DFT results

[HSE06] Ag8Cd3InCmSn3Te12S4 (space group Pm): calculated smallest direct gap = 0.76 eV
[r2SCAN+rVV10] LiGdHg30Se8S24 (space group P1): ρ = 7.57 g cm⁻³, energy relative to the most stable decomposition products = 64 meV/atom, cohesive energy = 2.23 eV per atom
[r2SCAN+rVV10] CuNbMo2Se6 (space group Cmc21): compression modulus = 74 GPa
[r²SCAN] Hf₂Ru₅Ga₂ (space group #164), (0001) surface plane: surface energy σ = 2.3 J m⁻²
[r2SCAN, of the electrons alone, at long wavelengths] Bi₂GeTeO₈ (space group #2): refractive index (RI) = 2.279, birefringence = 0.102
[r²SCAN] NiPb (space group #129): formation energy from the elements = 0.2 eV per atom
[r²SCAN] PrIrH₆ (space group #166) (remark: 4f moments left out): net magnetic moment μ = 0.0 μ_B/atom
[r2SCAN+U] NiU₂O₆ (space group #150): ρ = 8.80 g cm⁻³, energy relative to the most stable decomposition products = -16 meV/atom
[r²SCAN] NiCu₂Sn₃ (space group #194), (213̄0) surface plane, slab: large: r²SCAN adsorption energy of H = -0.38 eV, r²SCAN adsorption energy of S = -1.12 eV, difference in adsorption energies (H minus S) at the r²SCAN level = 0.74 eV
[r²SCAN] Ba₃Pd₂ (space group #194): compression modulus = 15 GPa
[r²SCAN] dihafnium nitride (Hf₂N) (space group #58), (211) surface plane: surface energy σ = 2.4 J m⁻²
[r²SCAN] SRO (SrRuO₃) (space group #20): ρ = 6.21 g cm⁻³, energy relative to the most stable decomposition products = 27 meV/atom, cohesive energy = 5.35 eV per atom, total DOS at the Fermi energy = 0.32 per eV per atom [measured: SrRuO3 (orthorhombic, Pnma): density = 6.484 g/cm³]
[r²SCAN] Al2O3 (space group C2/c): cell volume per atom = 9 Å3/atom [measured: Al2O3 (R-3c): volume = 8.50 Å³/atom (diffraction)]
[r2SCAN+rVV10] Ru2VIn (space group Fm-3m), (110) surface: E_vac − EF = 4.6 eV
[r2SCAN+rVV10] GdBi₁₇Te₁₇Se₁₈S (space group #1), (100) surface plane (remark: may be polar): surface energy σ = 0.4 J m⁻²
[band alignment (HSE06, as a correction to r2SCAN+rVV10)] Dy₃CdO₂(BH₄)₂Br₄F (space group #143), (0001) surface plane, against: GaAs (remark: about 0.3 eV less on a face of like energy; 4f levels left out): VBO for holes coming from GaAs (HSE06, most stable face) = 2.97 eV
[the study of doping limits (r2SCAN+rVV10, against HSE06's band edges)] Li₁₂HgCd₅S₁₂ (space group #35): p-type dopability limit above the valence band edge = 1.12 eV, n-type dopability limit below the conduction-band minimum (CBM) = 1.14 eV, minimum of the electron and hole doping limits = 1.12 eV
[r²SCAN] Sc₃V₁₃C₁₄ (space group #155): calculated bandgap = 0.0 eV
[r²SCAN] LiTa₂N₃ (space group #151): net magnetic moment μ = 0.0 μ_B/atom
[HSE06] Cu2MoO4 (space group Fddd): calculated bandgap = 2.5 eV
[r²SCAN] CaTi₆C₃O₆ (space group #162): elastic shear modulus = 92 GPa, Young's modulus E = 228 GPa
[r²SCAN] Pd3S (space group Cmcm): net magnetic moment μ = 0.0 μ_B/atom
[HSE06] kesterite Cu₂BeSnSe₄: calculated smallest direct gap = 1.23 eV, calculated electronic band gap Eg with SOC included = 1.14 eV
[r²SCAN] InAl₄N₅ (space group #4), (201̄) surface plane: surface energy σ = 2.2 J m⁻²